[r2SCAN, harmonic] pyrochlore Er₂Hf₂O₇, element: Er, at: L: lowest zone-center optical phonon frequency from r2SCAN (imaginary modes shown as negative) = 29 cm⁻¹, r2SCAN frequency of the highest-lying Γ phonon before the LO-TO correction = 808 cm⁻¹, ω_min at cell-doubling q-points (r2SCAN, negative if imaginary) = 30 cm⁻¹, frequency of the leading phonon instability in r²SCAN (negative, 0 if no mode is unstable) = 0 cm⁻¹, maximum phonon wavenumber at the r2SCAN level = 814 cm⁻¹, r2SCAN phonon frequency averaged over all modes = 320 cm⁻¹
[r2SCAN+D4] Sb4As3 in R-3m: magnetic moment = 0.00 Bohr magnetons per atom
[DFT-r2SCAN] GaN₃OSr₄ in Pbca: density = 4.98 g/cm³, ΔE vs. competing phases = 65 meV atom⁻¹, cohesion energy = 4.25 eV per atom [lab value: density 4.764 g/cm³ (orthorhombic, single crystal, 150 K, calculated from X-ray cell)]
[r2SCAN+U] Bi₂FeNaO₆ (110) in P2₁: surface formation energy = 0.74 J/m²
[Boltzmann equation in the hybrid HSE06] CdZrN2 in P3m1: ratio of largest to smallest principal lattice thermal conductivity at room temperature from the phonon Boltzmann equation at the HSE06 level = 1.44, smallest principal value of the HSE06 BTE lattice thermal conductivity tensor at room temperature = 6.09 W m⁻¹ K⁻¹, HSE06 average phonon linewidth-to-frequency ratio at room temperature = 3.1 %, orientationally averaged κph at room temperature from the BTE with HSE06 force constants = 7.89 W m⁻¹ K⁻¹
[Ziman's formula (on r2SCAN's electron-phonon coupling, with PBEsol's spin-orbit correction)] HfSeTa in P4/nmm, spin-orbit: if heavy: d ln ρe-ph/dT at room temperature (r2SCAN, SOC-corrected where applicable) = 0.353 % per K
[DFT-HSE06] CdSnO3 in Pnma: calculated minimum direct band gap = 2.64 eV [lab value: band gap 3.0 eV (powder)]
[DFT-r2SCAN] Al₃Zr₂ in Fdd2, spin-orbit: if heavy: lowest principal resistivity ρ_min at room temperature (phonon scattering only) = 24.21 μΩ-cm, resistivity anisotropy ρ_max/ρ_min = 2.40, phonon contribution to the resistivity at 77 K from Ziman's formula with the r2SCAN functional and any spin-orbit coupling (SOC) correction = 4.80 μΩ-cm, d ln ρe-ph/dT at room temperature (r2SCAN, SOC-corrected where applicable) = 0.378 % per K, Drude relaxation time at room temperature (r2SCAN, with any spin-orbit correction) = 13.5 fs, bare plasma frequency from the r2SCAN functional, after any correction for spin-orbit effects = 3.18 eV